Simulation summary

crystal & space group & case & method & bulk modulus [GPa] & measured \\
\hline
Ir₃Pb₂Sc₂ & R3m, rhombohedral & - & MACE-MPA-0 (machine-learned potential) & 126 & - \\
ordered In₀.₂₅Sc₀.₇₅N & R3m, rhombohedral & - & PET-OMAD-S (machine-learned potential) & 140 & - \\
BaSnO3 & R-3m & - & GGA-PBEsol & 101 & BaSnO3 (Pm-3m): bulk modulus 145.87 GPa (ceramic, 298 K, 95% dense, derived from measured E and G) \\
TlLiHgTe2 & I-4m2 & - & GGA-PBEsol & 29 & - \\
Cu₄HfSc₅ & P4/mmm, tetragonal & - & r²SCAN & 91 & - \\
AlAsBa₆Sb & P6̄, hexagonal & - & PET-OMat-S (machine-learned potential) & 22 & - \\
BiIn₂Se & R3̄m, rhombohedral & - & r²SCAN & 51 & - \\
HgGeTeO6 & P312 & - & SevenNet-l3i5 (machine-learned potential) & 107 & - \\
C₂₂H₁₂S₄ & P1̄, triclinic & - & r2SCAN+D3(BJ) & 14 & - \\
GeNb₃Ni₂Si₃ & Cm, monoclinic & - & PET-OMat-S (machine-learned potential) & 179 & - \\
Al₂Co₂Si & P3̄m1, trigonal & - & MACE-MPA-0 (machine-learned potential) & 183 & - \\
ScCu2O4 & I41/a & on the lattice of GdCu2O4 & MACE-MPA-0 (machine-learned potential) & 91 & - \\
MgAl3 & I4/mmm & on the lattice of VAl3 & r²SCAN & 150 & - \\
LiO₄RbW & P6₃, hexagonal & on the lattice of RbLiCrO4 & GGA-PBEsol & 45 & - \\
Ni₃Sn & I4/mmm, tetragonal & - & GGA-PBEsol & 190 & - \\
cubic Laves phase Mo₂Zr & - & - & EAM (force field) & 227 & bulk modulus 200.4 GPa (longitudinal and transverse sound velocities) \\
CdS₂Sn & Pmmm, orthorhombic & - & PET-OMat-S (machine-learned potential) & 61 & - \\
CoP₂U & I4/mmm, tetragonal & - & PET-OMat-S (machine-learned potential) & 125 & - \\
Ag3BiSe4 & P-43m & - & GGA-PBEsol & 55 & - \\
Rh & Fm-3m & - & GGA-PBEsol & 296 & bulk modulus 270.4 GPa (298 K, isothermal) \\
PbSn₄Te₅ & C2/m, monoclinic & - & PET-OMat-S (machine-learned potential) & 38 & - \\
HfPt₈ & I4/mmm, tetragonal & - & MACE-MPA-0 (machine-learned potential) & 241 & - \\
O₆SnSr₂Zr & C2/m, monoclinic & - & rigid-ion Morse (force field) & 156 & - \\
Ta₁₅Ti & Pm3̄m, cubic & - & PET-OMat-S (machine-learned potential) & 182 & - \\